- rhombohedral IrF3 (R-3c, No. 167): r2SCAN+rVV10 calculated min. direct gap 1.800 eV
- rhombohedral SrNiF6(11-20) (R-3m, No. 166), 7.1 Å film: r2SCAN-L calculated min. direct gap 1.861 eV
- tetragonal BaO2 (I4/mmm), (100) surface, 20.8 Å film: TASK (remark: doubtful: the result may have an error that comes from the set-up or the analysis) calculated min. direct gap 3.077 eV
- trigonal NaLi2LaP2(11-20) (P-3m1, No. 164), 10.7 Å film: DFT-r2SCAN calculated min. direct gap 1.441 eV
- rhombohedral AgAsO3 (R-3, No. 148): DFT-r2SCAN calculated min. direct gap 0.821 eV
- LiNbO3-type MgTiO3 (R3c), (11-20) surface, 7.6 Å film: DFT-HSE06 calculated min. direct gap 4.835 eV; vs lab value: bulk MgTiO3 (R-3): band gap 3.7 eV (298 K)
- trigonal Ca2PbBr6(10-10) (P-31m, No. 162), 12.6 Å film: HSE12 calculated min. direct gap 4.946 eV
- kermesite (Sb2OS2): HSE06+D3(BJ) calculated min. direct gap 1.905 eV
- tetragonal RbSrSb(100) (P4/nmm, No. 129), 11.2 Å film: DFT (LDA) calculated min. direct gap 0.917 eV
- chalcopyrite MgSnSb2(110), 6.9 Å film: DFT-PBEsol calculated min. direct gap 0.334 eV
- Ag2TeI6 (P-31m), sheet, 4 layers: DFT-r2SCAN calculated min. direct gap 1.621 eV
- MgCd2Hg2Te5 (Imm2), (010) surface, 9.2 Å film: DFT-HSE06 calculated min. direct gap 1.815 eV
- MgCdS2 (P-4m2), (100) surface, 10.2 Å film: DFT-HSE06 calculated min. direct gap 3.156 eV
- monoclinic Li3TaO4(010) (C2/m, No. 12), 6.1 Å film: DFT-HSE06 calculated min. direct gap 6.178 eV; vs lab value: bulk Li3TaO4 (alloy, Fm-3m): smallest direct gap 4.95 eV (diffuse reflectance)
- ordered Mg0.2Cd0.8Se, (010) film, about 9 Å thick ({110} on the underlying cubic axes), with S for the outermost Se: HISS calculated min. direct gap 3.005 eV
- tetragonal Pb3Sn2SeTe4(110) (I4/mmm, No. 139), 6.3 Å film: HISS calculated min. direct gap 1.110 eV